Experimentally, BAsO4 (I-4) at ambient pressure has a volume of 11.26 Å³/atom (diffraction). According to DFT (PBE), cristobalite-type BAsO4 (space group I-4) (at 3 GPa) has a volume of 11.4 A^3/atom.
According to r2SCAN meta-GGA, Hf2TaC2N (space group P-3m1) (remark: without LO-TO splitting) has a highest Γ-point phonon frequency of 640 cm^-1.
At the r2SCAN meta-GGA level, TaNbC2 (space group P4/mmm) shows a volume of 11.2 A^3/atom.
At the PET-OMat-S (machine-learned potential) level, YC6 (space group Pm-3m) shows a lowest optical-branch frequency at the BZ center (negative for an imaginary mode) of -637.6 cm^-1.
At the PET-OMAD-S (machine-learned potential) level, TiSiC2 (space group P3m1) (-1% uniaxial strain along [0001]) shows a κ_l,avg (300 K) of 73.72 W m-1 K-1, a κ_lat ⊥ c at 300 K of 87.38 W m-1 K-1, a κ_ph ∥ c at 300 K of 46.42 W m-1 K-1 and a κ_l,avg (300 K, no isotope scattering) of 78.46 W m-1 K-1.
At the DFT (PBEsol) level, AuIn2 (space group Fm-3m) (-2% biaxial strain in the (001) plane) shows a product of resistivity and electron mean free path in the ab plane of 11.64 10⁻¹⁶ Ω m², a ρλ along the c-axis of 10.43 10⁻¹⁶ Ω m² and an avg. in-plane stress (+ = tension) of -1.570 GPa.
According to DFT (PBEsol), TaMo (space group P4/nmm) ((2,2) superlattice) has a ρλ along the c-axis of 7.810 10⁻¹⁶ Ω m².
In the lab, LiBaF3 (Pm-3m) shows an optical gap of 10.08 eV (single crystal, VUV absorption edge). According to HSE06@PBE, cubic perovskite LiBaF3 has a calculated direct band gap of 8.896 eV.